{"formula": "RbInAl2", "sg": "C2", "xc": "hybrid DFT (HSE06)", "theoretical Eg [eV]": 0.37}
{"formula": "BaMgTaN3", "sg": "I4mm", "xc": "DFT (r2SCAN)", "formation energy per atom [eV per atom]": -1.29}
{"formula": "Eu2SiO4", "sg": "C2221", "xc": "DFT (r2SCAN)", "magnetization M [Bohr magnetons per atom]": 2.00, "experiment": "Eu2SiO4 (orthorhombic, Pnma): saturation moment per atom = 1.86 μB (single crystal, 0 K)"}
{"formula": "RbZn2(BO3)Br2", "sg": "R32", "xc": "hybrid DFT (HSE06)", "theoretical Eg^dir [eV]": 5.37, "experiment": "optical gap = 5.79 eV (UV absorption edge)"}
{"formula": "BaPb2F6", "sg": "P4mm", "xc": "DFT (r2SCAN)", "atomic volume [Å³ per atom]": 17.8}
{"formula": "TiPt", "sg": "Cmcm", "xc": "DFT-PBE", "shear modulus G [GPa]": 41.8, "Young's modulus E [GPa]": 116}
{"formula": "CsTaB2O6", "sg": "Pmn21", "xc": "DFT (r2SCAN)", "ρ_calc [g/cm3]": 4.90, "cohesive energy [eV per atom]": 6.60}
{"formula": "Ti5Al3 (101)", "sg": "I4/mmm", "xc": "DFT (r2SCAN)", "surface formation energy [J m⁻²]": 2.15}
{"formula": "iron(IV) fluoride (FeF4)", "sg": "Fdd2", "xc": "a study of an altermagnet's splitting in HSE06 (with r2SCAN+U's k-mesh correction)", "average altermagnetic spin splitting (HSE06) [eV]": 0.058}
{"formula": "CsKI2", "sg": "R-3m", "xc": "hybrid DFT (HSE06)", "theoretical Eg^dir [eV]": 4.94}
{"formula": "Be4UN4", "sg": "P-3m1", "xc": "DFT (r2SCAN)", "atomic volume [Å³ per atom]": 8.5}
{"formula": "SrPdAs", "sg": "P63/mmc", "xc": "DFT (r2SCAN)", "magnetization M [Bohr magnetons per atom]": 0.00}
{"formula": "beta-sodium ferrite", "xc": "r2SCANh", "r2SCANh band gap [eV]": 4.09, "offset of the lowest direct bandgap above the fundamental bandgap with the r2SCANh hybrid functional [eV]": 0.00}
{"formula": "NaLuO2", "sg": "P63/mmc", "xc": "DFT-PBE", "formation energy per atom [eV per atom]": -2.76}
{"formula": "orthorhombic caustic soda", "xc": "r2SCAN+rVV10", "formation energy per atom [eV per atom]": -1.46, "experiment": "formation enthalpy = -425 kJ/mol (rhombic, 298 K)"}
{"formula": "Cs2Hg3Te4", "sg": "Pbcn", "xc": "r2SCAN+rVV10", "theoretical Eg [eV]": 1.49}
{"formula": "LuAgF4", "sg": "Cm", "xc": "hybrid DFT (HSE06)", "magnetization M [Bohr magnetons per atom]": 0.00}
{"formula": "Ba2CoPtO6", "sg": "C2", "xc": "r2SCAN+U", "largest local moment [μB]": 0.92, "μ0M [T]": 0.00, "lowest energy among non-FM spin configurations, referenced to FM [meV per magnetic atom]": -6}
{"formula": "magnesium orthotellurate (Mg3TeO6)", "sg": "R-3", "xc": "DFT (r2SCAN)", "atomic volume [Å³ per atom]": 11.0}
{"formula": "FeBrF2", "sg": "P42/mnm", "xc": "a study of an altermagnet's splitting in HSE06 (with r2SCAN+U's k-mesh correction)", "average altermagnetic spin splitting (HSE06) [eV]": 0.100}
{"formula": "BiCdS2Cl", "sg": "Pnma", "xc": "r2SCAN+rVV10", "formation energy per atom [eV per atom]": -0.84}
{"formula": "FeCrO3(PO4)", "sg": "P21", "case": "element: Li", "xc": "r2SCAN+U", "mean binding energy of lithium atoms occupying interstitial voids [eV per atom]": 3.67, "average lithium insertion voltage [V]": 3.67, "volume increase of the Li-filled structure relative to the unfilled host [%]": -5.9, "inserted Li per f.u.": 1, "energy of the Li-filled structure relative to competing phases [meV per atom]": 63}
{"formula": "Ca3Sc2C7", "sg": "I4/mmm", "xc": "hybrid DFT (HSE06)", "theoretical Eg^dir [eV]": 0.63}
{"formula": "BaSrH3Cl", "sg": "P3m1", "xc": "G₀W₀@r2SCAN, before the exciton", "theoretical QP gap Eg (G₀W₀, no e–h interaction) [eV]": 3.99}